With DFT-PBEsol, we obtain for Sr2PdTiO6 (strontium palladium titanium oxide) [C2/m] (remark: without LO-TO splitting) a highest phonon wavenumber at q = 0 (without LO–TO splitting) of 770 cm^-1.

Calculations on LiHgB3O6 [P21/c] with DFT-r2SCAN (remark: without LO-TO splitting) yield a highest phonon wavenumber at q = 0 (without LO–TO splitting) of 1555 cm^-1.

Calculations on LiAl(CN2)2 [Pbcn] with DFT-r2SCAN (remark: without LO-TO splitting) yield a highest phonon wavenumber at q = 0 (without LO–TO splitting) of 2320 cm^-1.

With DFT-r2SCAN, we obtain for CsWO2F3 [Imma] (remark: without LO-TO splitting) a highest phonon wavenumber at q = 0 (without LO–TO splitting) of 1016 cm^-1.

Calculations on rutile TiO2 [P42/mnm] with r²SCAN+rVV10 (remark: without LO-TO splitting) yield a highest phonon wavenumber at q = 0 (without LO–TO splitting) of 820 cm^-1. Measurements on it find a highest zone-centre phonon of 828 cm⁻¹ (300 K, polarised Raman).

With DFT-HSE06, we obtain for SrMgHF3 [Cmc21] (remark: without LO-TO splitting) a highest phonon wavenumber at q = 0 (without LO–TO splitting) of 1204 cm^-1.

With DFT-r2SCAN, we obtain for TlGa(SO4)2 [P-3] (remark: without LO-TO splitting) a highest phonon wavenumber at q = 0 (without LO–TO splitting) of 1263 cm^-1.

With DFT-HSE06, we obtain for BiNbO4 [Cmc21] (remark: without LO-TO splitting) a highest phonon wavenumber at q = 0 (without LO–TO splitting) of 908 cm^-1. Experimentally, BiNbO4 (Pnna) has a highest zone-centre phonon of 894 cm⁻¹ (powder, Raman scattering at room temperature).

With r²SCAN+rVV10, we obtain for LaBi3S6 (lanthanum bismuth sulfide) [P21/m] (remark: without LO-TO splitting) a highest phonon wavenumber at q = 0 (without LO–TO splitting) of 301 cm^-1.

With r²SCAN+rVV10, we obtain for Na3PO4 [Pnma] (remark: without LO-TO splitting) a highest phonon wavenumber at q = 0 (without LO–TO splitting) of 1105 cm^-1.

With r²SCAN+rVV10, we obtain for K2SnI6 [I4/m] (remark: without LO-TO splitting) a highest phonon wavenumber at q = 0 (without LO–TO splitting) of 165 cm^-1.

Calculations on La2Ag2Ti3O10 (lanthanum silver titanium oxide) [I4/mmm] with DFT-r2SCAN (remark: without LO-TO splitting) yield a highest phonon wavenumber at q = 0 (without LO–TO splitting) of 866 cm^-1.